DFT results

MnCoAl (P4/nmm) by PBEsol+SOC → net spin moment 0.51 μ_B/atom
Ga$_4$InAgS$_4$Se$_4$ (P$\bar{4}$2m) by PBEsol → elastic constant C$_{33}$ 46.58 GPa, elastic constant C$_{44}$ 19.33 GPa, ω$_{max}$(Γ) of the simulation cell 337.7 cm⁻¹, ΔE$_{mix}$ vs. P$\bar{4}$2m AgIn$_5$S$_4$Se$_4$ and P$\bar{4}$2m AgGa$_5$S$_4$Se$_4$ 7.691 meV per atom, ν (Hill average) 0.297, longitudinal sound velocity v$_l$ (polycrystalline) 3.659 km s⁻¹
Ni$_5$Ta (Cmmm), ε$_{biax}$ = -2.25% in the (001) plane, all other strains zero by EAM (force field) (remark: without LO-TO splitting) → highest optical phonon frequency at Γ 326 cm⁻¹
LiNCO (Cmcm) by PBE0 → calculated band gap 6.59 eV
Si5C2Ge3 (R3m) by r2SCAN+SOC → mean density of states in a window of roughly ±0.2 eV centred on E$_F$ 0.110 states/eV per atom
HgMnCl$_2$ (C2/m) by TASK (remark: doubtful) → electron effective mass 2.37 mₑ
CaCuF4 (P21/c) by PBEsol → average volume per atom 13.6 Å^3/atom; vs experiment: CaCuF4 (I4/mcm): volume 12.43 Å³/atom (diffraction)
HgCs$_2$ClBr$_3$ (Immm) by optB88-vdW → formation enthalpy -1.56 eV atom⁻¹
Al$_5$P$_2$AsSb$_2$ (R3m), ε$_{biax}$ = -3% in the (0001) plane, all other strains zero by PET-OMat-S (machine-learned potential) (remark: without LO-TO splitting) → highest optical phonon frequency at Γ 445 cm⁻¹
CuPd$_2$Fe (P4/mmm), ε_[001] = +0.75%, uniaxial by r2SCAN+rVV10 → mean density of states in a window of roughly ±0.2 eV centred on E$_F$ 0.560 states/eV per atom, average v$_F$ 5.182 10⁵ m/s, spin polarization near E$_F$ -54.61 %, largest local magnetic moment (spin contribution) 3.344 Bohr magnetons, elastic strain energy 0.105 meV per atom, uniaxial stress σ (positive in tension) 0.437 GPa
BiLi$_2$CsBr$_6$ (R$\bar{3}$) by SevenNet-0 (machine-learned potential) → bulk modulus 10 GPa
Ni3WB4 (Cm) by PET-OMat-S (machine-learned potential) → average volume per atom 8.9 Å^3/atom
Zn$_3$Mo (P4/mmm), lattice parameters set to TaZn$_3$ values by r2SCAN → mean nearest-neighbor separation 2.686 Å, mean Mo-site bond distance (CN = 12) 2.795 Å
NiCoLaAs$_2$ (I$\bar{4}$m2) by MACE-MPA-0 (machine-learned potential) → elastic constant C$_{44}$ 51.15 GPa, ν (Hill average) 0.306, longitudinal sound velocity v$_l$ (polycrystalline) 4.533 km s⁻¹, transverse elastic wave velocity in the polycrystal 2.398 km s⁻¹, Debye temperature (elastic) 308.5 K
Sb$_2$O$_3$ (P2$_1$/c) by LDA → average volume per atom 15.1 Å^3/atom; vs experiment: Sb2O3 (Fd-3m): volume 17.17 Å³/atom (diffraction)
Ga$_4$Ir$_3$Ru (Im$\bar{3}$m) by r2SCAN → longitudinal sound velocity v$_l$ (polycrystalline) 5.117 km s⁻¹, transverse elastic wave velocity in the polycrystal 2.621 km s⁻¹, Debye temperature (elastic) 365.0 K